formula; space group; case; functional; computed lowest direct bandgap [eV]; measured
LaBrCl2; Pm; +1.5% uniaxial strain along [100]; PBE0@PBE; 6.856; -
vacancy-ordered double perovskite rubidium hexabromostannate; No. 225; at a pressure of 1 GPa; HSE06@PBE; 2.016; -
β-bismuth monoiodide; No. 12; (100) plane strained biaxially by -0.5%; HSE06@PBE; 1.211; BiI (C2/m): band gap 0.12 eV (at 316 K, by angle-resolved photoemission, on a single crystal)
GeMgO5Ti; No. 38; -; DFT (LDA); 2.837; -
LiNbO3 (lithium niobate); No. 14; -2.25% axial strain along [100] at fixed cross-section; DFT-HSE06; 4.965; unstrained LiNbO3 (R3c): smallest direct gap 4.3 eV (single crystal, 298 K, direct transition)
vacancy-ordered double perovskite Cs2PbCl6; Fm-3m; -; DFT-PBEsol; 1.387; -
H (hydrogen); No. 65; strained +2.25% in shear between [010] and [100]; GW (G0W0 from LDA); 14.71; unstrained H2 (solid, P63/mmc): band gap 15.0 eV (solid molecular hydrogen)
BaC2 (barium carbide); No. 139; with the lattice vectors of SrC2; DFT-PBE; 1.744; -
rhombohedral bismuth selenide; -; (0001) plane strained biaxially by -1%; r2SCAN+rVV10; 0.446; unstrained Bi2Se3 (tetradymite, R-3m): band gap 0.27 eV (298 K)
36R-ZnS; R3m; -; PBEsol0; 3.874; ZnS (sphalerite, F-43m): band gap 3.6 eV
ordered Mg0.5Zn0.5O; No. 31; -1% uniaxial strain parallel to [010]; LAK; 2.484; Mg0.5Zn0.5O (alloy, P63mc): band gap 4.5 eV (film)
CdHf2MgO6; No. 146; -; HSE06@PBE; 5.166; -
ordered Sn0.25Si0.75; No. 115; -; PBE0; 1.841; -
Mo2S6W; No. 8; -0.75% uniaxial strain parallel to [010]; HSE06@PBE; 1.816; -
AsAu3S3; No. 161; with the lattice vectors of Ag3AsS3; HSE06@PBE; 2.203; -
CdGe2O7Sn; No. 5; -; HSE06@PBE; 3.843; -